Ag2Au2CaBa in P-3m1
functional: PET-OMAD-S (machine-learned potential)
V/N: 25 Å³ per atom

Ta3CN2 in P-62m
functional: GGA-PBEsol
enthalpy of formation: -1.0 eV atom⁻¹

In2Sc3YN6 in P3m1
functional: HSE
computed minimum direct energy gap: 2.030 eV

SrNaAt3 in P63/mmc, at 3 GPa
functional: rev-vdW-DF2
V/N: 43 Å³ per atom

TiLiNO in Pmmn
functional: GGA-PBEsol
V/N: 9 Å³ per atom

AuLaO2 in R-3m, on the lattice of AgLaO2
functional: r²SCAN
static dielectric constant: 13

MgSe (magnesium selenide) in P42/mnm
functional: BEEF-vdW
wavenumber of the lowest-lying optical phonon at the Brillouin zone centre (negative if imaginary): 33.63 cm^-1

InCl2Br in C2/m, +1.5% shear strain between [010] and [001]
functional: PET-OMat-S+D3(BJ) (machine-learned potential)
wavenumber of the lowest-lying optical phonon at the Brillouin zone centre (negative if imaginary): 53.21 cm^-1

Mg3BN3 (magnesium boron nitride) in P63/m, at 12 GPa
functional: r²SCAN
V/N: 9 Å³ per atom
experiment: Mg3BN3 (P63/mmc) at ambient pressure: volume 12.46 Å³/atom (diffraction)

CoRuW6 in Pm-3
functional: r²SCAN
density: 17.45 g/cc
average nearest-neighbor distance ⟨dNN⟩: 2.534 Å
length of lattice vector a: 4.935 Å
mean bond length between the W site and its 14 nearest neighbours: 2.868 Å

Zr2SiN in R-3m
functional: LDA
V/N: 15 Å³ per atom

MgRbTeI in P3m1
functional: GGA-PBEsol
enthalpy of formation: -1.1 eV atom⁻¹

GaInOSe2 in Cc
functional: GGA-PBEsol
wavenumber of the lowest-lying optical phonon at the Brillouin zone centre (negative if imaginary): 38.64 cm^-1
mean high-frequency relative permittivity: 5.697
zero-frequency electronic refractive index (directional average): 2.387

Cu2Ag in I4/mmm
functional: r²SCAN+rVV10
V/N: 13 Å³ per atom

PdPtLa2P2 in P-6m2, +2% biaxial strain parallel to (0001)
functional: BLYP
DOS within ~0.2 eV of EF: 0.223 states/eV per atom
strain energy per atom: 10.18 meV/atom
mean in-plane normal stress in the tension-positive convention: 3.686 GPa

CsRbBr2F2 in I4mm, at 3 GPa
functional: HSE
V/N: 26 Å³ per atom

ZrHfGe in P4/nmm
functional: HSE
computed band gap: 0.0 eV

La2SeSO6Cl2 in Pm
functional: r²SCAN
enthalpy of formation: -2.3 eV atom⁻¹

Cd2Ge2AsP3 in C2, +2% uniaxial strain along [100], other dimensions held
functional: GGA-PBEsol
remark: without LO-TO splitting
highest phonon wavenumber at q = 0 (without LO–TO splitting): 355 cm^-1

Ga2S2Te in Cc, -1.5% [100] uniaxial strain
functional: HSE
remark: doubtful: two programs disagree under PBEsol
average nearest-neighbor distance ⟨dNN⟩: 2.318 Å
shortest S–neighbor distance in the first coordination shell: 2.214 Å

AlAgSeTe in I212121
functional: GGA-PBEsol
reciprocal of the direction-averaged inverse hole effective mass: 0.303 m₀
GH: 17.28 GPa
Young's modulus E in the Hill approximation: 46.84 GPa
Poisson's ratio (Hill): 0.355
polycrystalline longitudinal elastic wave velocity vl: 3.820 km s⁻¹

MgPtZnIn in F-43m
functional: LDA
V/N: 16 Å³ per atom

alpha-VIr in Cmmm
functional: SevenNet-l3i5 (machine-learned potential)
remark: doubtful: it relaxed to a cell whose proportions differ from the given one's by over 8%
wavenumber of the lowest-lying optical phonon at the Brillouin zone centre (negative if imaginary): 30.59 cm^-1

ZnMg3Se2Te2 in R3m
functional: PET-OMat-S+D3(BJ) (machine-learned potential)
V/N: 28 Å³ per atom

MgCoRuTa in F-43m
functional: GGA-PBEsol
wavenumber of the lowest-lying optical phonon at the Brillouin zone centre (negative if imaginary): 175.1 cm^-1

YZn3 in Pm-3m
functional: WC
remark: without LO-TO splitting
highest phonon wavenumber at q = 0 (without LO–TO splitting): 198 cm^-1

MnSrF6 in R-3m
functional: PBEsol+SOC
total magnetic moment per atom: 0.4 μB/atom

TiZrSi2 in Amm2
functional: PET-MAD-S 1.6 (machine-learned potential)
remark: without LO-TO splitting
highest phonon wavenumber at q = 0 (without LO–TO splitting): 428 cm^-1

ZnNiCoZr in F-43m
functional: GGA-PBEsol
wavenumber of the lowest-lying optical phonon at the Brillouin zone centre (negative if imaginary): 160.1 cm^-1

SnTiS4 in Cm
functional: HSE06+D3(BJ)
V/N: 20 Å³ per atom

Zn2Ni2Ge in P-3m1
functional: HSE
computed band gap: 0.0 eV

SnCeO4 in P4/mmm
functional: HISS
computed minimum direct energy gap: 3.403 eV